Calculated properties

formula	symmetry	case	method	remark	atomic volume [A^3/atom]	measured
FePtNi2	#47	+0.8% (001) biaxial strain	EAM (force field)	-	11.6	-
Tl3BiF6	#225	at 1 gigapascals	PBE	-	22.9	-
ordered W0.5Mo0.5CoAl2	#25	+1% (001) biaxial strain	PBE	not the ground state	14.1	-
Rb2Pd3S4	Fddd	-	rev-vdW-DF2	-	24.6	-
SnZrTi2O8	Pmm2	at 9 GPa	PW91	-	10.4	-
BaAlSiH	P3m1	+3% biaxial strain in the (10-10) plane	PBEsol	-	21.3	-
Mn2CoNi	#47	at 4 gigapascals	MEAM (force field)	-	11.3	-
CO2	P6222	at 6 GPa	PBEsol	-	7.9	CO2 (Pa-3) at ambient pressure: volume 14.82 Å³/atom (150 K, diffraction)
perovskite SrVO3	-	treated as non-magnetic	PBEsol	-	11.1	SrVO3 (Pm-3m): volume 11.32 Å³/atom (diffraction)
NiCo2Se4	Fd-3m	-3% biaxial strain in the (001) plane	PBEsol	-	15.9	-
Hg3Zn3S5Se	#156	-2% (0001) biaxial strain	WC	-	22.7	-
aluminum nitride	-	+1.6% (10-10) biaxial strain	LDA	-	10.4	unstrained AlN (P63mc): volume 10.43 Å³/atom (diffraction)
NiCdZn2O4	#8	-	PBE	-	13.3	-
PtS2	P-3m1	+1.6% uniaxial strain along [1-100]	PBE+D3(BJ)	-	17.3	unstrained PtS2 (P-3m1): volume 18.26 Å³/atom (diffraction)
LiFeO2	P63mc	+0.75% biaxial strain in the (0001) plane	PBE	not the ground state	9.5	-
MgZn2PSb	P4mm	-	PBE	-	22.4	-
K2ClBr	R-3m	-	BLYP	-	36.6	-
GaGe2SbTe5	#156	+1.5% (0001) biaxial strain	rVV10	-	30.3	-
monoclinic KO3Cl	-	-	PET-MAD-S 1.6+D3(BJ) (machine-learned potential)	-	16.6	volume 17.05 Å³/atom (diffraction)
NbAl5	#164	-	r2SCAN	-	16.6	-
Co2PdNiGe4	#6	-0.75% (001) biaxial strain	PBEsol	-	13.5	-
CrFeCoCu	#216	-	LDA	doubtful: the cells may be in different spin or electronic states, so their differences needn't come from the stated change	10.7	-
ordered In0.5Ga0.5P0.5Sb0.5	#31	-	PBEsol	-	26.5	-
Ga3AsSb2	#156	+1% (0001) biaxial strain	r2SCAN	-	27.3	-
ordered Zn0.5Hg0.5I2	#115	-	PBE+D3(BJ)	-	37.9	-
Ta2W	#69	-	MACE-MPA-0 (machine-learned potential)	-	17.4	-
CeGa2	#191	-	PBEsol	-	21.2	-
CaPbTi2O6	P4mm	-	PBEsol	-	12.0	-
Mg3Zn4O7	#160	-1% (11-20) biaxial strain	PBE	-	12.2	-
PdAu	R-3m	-1% biaxial strain in the (10-10) plane	r2SCAN+rVV10	-	15.9	-
ordered GaAs0.6Sb0.4	#160	-	MACE-MPA-0+D3(BJ) (machine-learned potential)	-	25.1	-
MoGeSi	#65	-	PET-MAD-S 1.6 (machine-learned potential)	-	14.1	-